r2SCAN+rVV10 run on GdIBr2 (space group C2/m, monoclinic) finished: energy of exfoliation = 10.1 meV Å⁻²
r2SCAN+rVV10 run on PtK2F6 (space group Fm-3m, cubic) finished: magnetization M = 0.00 μ_B/atom
HSE06, with the vacuum from r2SCAN+rVV10 run on NbSe2Cl2 (space group P-1, triclinic), (001) facet finished: HSE06-calculated ionization energy (IE) = 5.73 eV, hybrid-functional (HSE06) electron affinity at the most stable facet = 3.85 eV
r2SCAN with spin-orbit coupling run on AlTl2TeI3 (space group P21, monoclinic) finished: Rashba parameter at the conduction band minimum (r2SCAN) = 0.51 eV Å, proportion of conduction band edge spin polarization along one axis, r2SCAN meta-GGA = 52 %, overall weight of one spin axis in the CB-edge spin texture with the r2SCAN meta-GGA = 52 %, valence-band-edge valley splitting calculated with r²SCAN = 0.000 meV
r2SCAN+rVV10 run on ThSr2C6 (space group P-1, triclinic) finished: magnetization M = 0.00 μ_B/atom
r2SCAN run on ZnMoO4·H2O (space group Fddd, orthorhombic) finished: magnetization M = 0.00 μ_B/atom
r2SCAN run on LiPO3 (space group R3c) finished: self-trapping energy for holes = 0.67 eV, depth of the in-gap state of the self-trapped hole = 2.15 eV
HSE (33% exact exchange) with charged-cell correction run on Be-doped GaP (10^18.8 cm⁻³) grown at 1000 °C with an anion share of 0.5 finished: acceptor level E_A = 0.0392 eV
PBE run on Ru2AcSi2 (space group I4/mmm, tetragonal), (001) facet, alternative termination finished: surface energy σ = 1.31 J/m²
PBE run on Lu2Os (space group I4/mcm) finished: magnetization M = 0.00 μ_B/atom
learned potential, on a structure that it relaxed and DFT didn't run on InCu (space group P6/mmm, hexagonal), (0001) facet finished: ΔE_ads of H* (MLFF energy, MLFF-optimised geometry) = -0.13 eV, CH3 adsorption energy from relaxation with a machine-learned potential = 1.09 eV, adsorption energy difference E_ads(H) − E_ads(CH3) from MLIP relaxations = -1.22 eV
VASP (PBEsol) run on ZnSe co-doped with 10^15.4 cm⁻³ N and 10^16 cm⁻³ Cl and grown at 475 °C with an anion share of 0.45 finished: log₁₀ of the hole density in cm⁻³ = 4.012, acceptor level E_A = 0.0820 eV
r2SCAN+rVV10 run on marcasite FeS2 (space group Pnnm, orthorhombic) finished: atomic volume = 13.4 Å³/atom [expt.: volume = 13.61 Å³/atom (diffraction)]
r2SCAN run on Ru2ZrSiC (space group Cmcm, orthorhombic) finished: atomic volume = 14.1 Å³/atom
r2SCAN+rVV10 run on Pb2TlBrCl6 (space group P21/m, monoclinic) finished: magnetization M = 0.00 μ_B/atom
VASP (PBEsol with hybrid band edges) run on Be-doped GaAs (10^16.91 cm⁻³) grown at 670 °C with an anion share of 0.1 (remark: in holes, at the solubility limit) finished: log₁₀ of the upper limit on doping in cm⁻³ = 19.07
r2SCAN run on rock-salt YS finished: magnetization M = 0.00 μ_B/atom
RPBE with the computational hydrogen electrode run on Rh(111)-supported Rh3Ni overlayer (strain +1%) finished: oxygen reduction overvoltage = 1.28 V
Our DFT code (PBEsol) run on α-quartz SiO2 with 1 extra N and 1 extra O (charge state −2, configuration 315693) finished: energy change from the start = -0.66 eV
PBE run on TlSe (space group Fm-3m, cubic), (311) facet finished: surface energy σ = 0.18 J/m²
G0W0 with the Wannier-Mott model (from r2SCAN) run on Rh15PdCd7LiO32 (space group R3m, rhombohedral) (remark: with the binding by the Wannier-Mott model) finished: calculated G0W0+BSE optical gap = 0.88 eV
r2SCAN+rVV10 run on pre-perovskite PbTiO3 (space group I4/m) finished: formation energy = -2.58 eV per atom [expt.: PbTiO3 (macedonite, P4mm): formation enthalpy = -1198.7 kJ/mol (298.15 K)]
Our DFT code (PBEsol) run on TiN: the TiN(001) surface with 3 Al added and 1 N removed, structure 6789f5 finished: energy change from the start = 0.00 eV
r2SCAN+rVV10 run on PbKOF (space group P4/nmm, tetragonal) finished: atomic volume = 22.3 Å³/atom
Our DFT code (r2SCAN) run on ZnTe, doped with 10^17.75 cm⁻³ Li, grown at 1000 °C with anion share 0.7 finished: log₁₀ of the hole density in cm⁻³ = 18.95, common logarithm of the compensating charge per cubic centimetre = 14.56, log₁₀ of the solubility C_sol in cm⁻³ = 20.64, dopant chemical potential relative to saturation = -0.946 eV
PBE run on PbYCa (space group I4/mmm, tetragonal) finished: density ρ = 5.75 g cm⁻³, cohesive energy of the solid = 3.49 eV per atom, DOS at E_F = 0.46 per eV per atom
HSE (33% exact exchange) defect energies in mass action run on Na-doped SnSe (10^19.83 cm⁻³) grown at 700 °C with an anion share of 1 finished: log₁₀ of the hole density in cm⁻³ = 20.01, common logarithm of the compensating charge per cubic centimetre = 16.91, log₁₀ of the solubility C_sol in cm⁻³ = 20.07, dopant chemical potential relative to saturation = -0.0785 eV
the study of doping limits (r2SCAN, against HSE06's band edges) run on β-SnF2 finished: depth of the n-type pinning level below the bottom of the conduction band = 1.83 eV
Our DFT code (PBEsol) run on Si: silicon with 1 N and 2 O added, and 2 Si removed, in charge state −1, structure 0111a0 finished: energy change from the start = -0.21 eV
r2SCAN+rVV10 run on Zn2Rh4Cs3As6 (space group I4/mmm, tetragonal) finished: magnetization M = 0.00 μ_B/atom
r2SCAN run on Cu3Au-type Nb3Si, (211) facet finished: surface energy σ = 2.11 J/m²
r2SCAN run on InAuO2 (space group P63/mmc, hexagonal) finished: atomic volume = 14.8 Å³/atom